Computed values

* tetragonal IrCoAl$_2$ [P4/mmm]: DFT-PBEsol net magnetic moment μ 0.06 μB per atom
* tetragonal Fe$_2$TlSe$_2$(100) surface [I4/mmm], 3.6 Å thick film: hybrid DFT (HSE06) net magnetic moment μ 1.40 μB per atom
* tetragonal Fe$_8$Si [I4/mmm]: DFT (r2SCAN) (remark: doubtful: it relaxed to a cell whose proportions differ from the given one's by over 8%) net magnetic moment μ 2.32 μB per atom
* tetragonal BaWFeP$_2$ [I-4m2]: vdW-DF2 net magnetic moment μ 0.45 μB per atom
* ScFe6Ge4 [R-3m], (0001) surface, 13.1 Å film: vdW-DF2 (remark: not the ground state) net magnetic moment μ 1.06 μB per atom
* tetragonal FeCuO [P4/nmm], 2D sheet, 2 monolayers: rVV10+SOC (remark: not the ground state) net magnetic moment μ 1.08 μB per atom
* tetragonal Ni$_4$Au$_3$(001) surface [I4/mmm], 12.1 Å thick film: DFT (r2SCAN) net magnetic moment μ 0.44 μB per atom
* tetragonal Rb$_2$CrCl$_4$(100) surface [I4/mmm], 12.4 Å thick film: HSE12s net magnetic moment μ 0.57 μB per atom
* inverse Heusler Fe$_2$CoAl: optB86b-vdW net magnetic moment μ 1.19 μB per atom
* TmPd2Si2 [No. 139], (100) facet, 6.1 Å thick layer: DFT-PBEsol net magnetic moment μ 0.25 μB per atom
* tetragonal YTi$_2$Ga$_2$ [I4/mmm]: hybrid DFT (HSE06) net magnetic moment μ 0.50 μB per atom
* hexagonal Co$_3$Zn [P-6m2]: DFT (r2SCAN) net magnetic moment μ 1.30 μB per atom
* orthorhombic CoNi$_3$(100) surface [Imm2], 4.9 Å thick film: hybrid DFT (HSE06) (remark: doubtful: the run may have ended in a false, metastable or unconverged electronic or spin state) net magnetic moment μ 1.13 μB per atom
* hexagonal MnCoGe(10-10) surface [P6$_3$/mmc], 7.0 Å thick film: HISS (remark: doubtful: the cells may be in different spin or electronic states, so their differences needn't come from the stated change) net magnetic moment μ 1.82 μB per atom
* trigonal Co$_2$NiCu [P3m1]: hybrid DFT (HSE06) net magnetic moment μ 1.08 μB per atom
* MnIr2Al4 [R-3m]: PBEsol+SOC net magnetic moment μ 0.45 μB per atom
* trigonal FeCo$_3$Pd$_2$ [P-3m1]: DFT (r2SCAN) net magnetic moment μ 1.54 μB per atom
* cubic Rb$_2$NaCrF$_6$(110) surface [Fm-3m], 5.9 Å thick film: r2SCAN+rVV10 net magnetic moment μ 0.30 μB per atom
* tetragonal MnGaGe [I4/mmm]: HSE12s net magnetic moment μ 1.24 μB per atom; vs observed: MnGaGe (P4/nmm): saturation moment per atom = 0.5533 μB (4.2 K, saturation magnetization)
* rhombohedral NiSnO$_3$(10-11) surface [R-3], 8.6 Å thick film: DFT (r2SCAN) net magnetic moment μ 0.40 μB per atom
* rhombohedral La$_2$CoCuO$_6$(11-20) surface [R-3], 10.9 Å thick film: DFT-PBEsol (remark: doubtful: the cell isn't fully relaxed) net magnetic moment μ 0.17 μB per atom
* trigonal NbV$_2$S$_6$ [P-31m]: HSE06+D3(BJ) net magnetic moment μ 0.33 μB per atom
* tetragonal K$_2$NiO$_2$ [I4/mmm]: r2SCAN+rVV10 net magnetic moment μ 0.40 μB per atom
* tetragonal Fr$_2$MoOCl$_5$(100) surface [I4mm], 7.3 Å thick film: PBEsol+SOC net magnetic moment μ 0.11 μB per atom
* orthorhombic Ni$_2$AsPO$_8$ [Imm2]: WC net magnetic moment μ 0.17 μB per atom
* cubic TaMn(110) surface [Pm-3m], 6.4 Å thick film: HISS net magnetic moment μ 0.64 μB per atom
* Co$_2$Pt, (001) thin film, thickness of about 11 Å, with substitution of the outermost Co by Ni: HISS (remark: doubtful: the cells may be in different spin or electronic states, so their differences needn't come from the stated change) net magnetic moment μ 1.34 μB per atom
* Ba$_2$AgSi, (11-20) thin film, roughly 9 angstroms thick, using the ordered phase's crystallographic axes, outermost silver atoms replaced by copper: hybrid DFT (HSE06) net magnetic moment μ 0.00 μB per atom
* tetragonal LaCoNiAs$_2$ [I-4m2]: hybrid DFT (HSE06) net magnetic moment μ 0.38 μB per atom
* Pd4Ni5 [I4/mmm], (100) surface, 7.8 Å film: DFT-PBEsol net magnetic moment μ 0.56 μB per atom
* triclinic MoFe$_2$Co$_2$ [P-1]: DFT (r2SCAN) net magnetic moment μ 1.72 μB per atom
* cubic Sm$_3$YRh$_4$ [Im-3m]: DFT-PBEsol net magnetic moment μ 2.03 μB per atom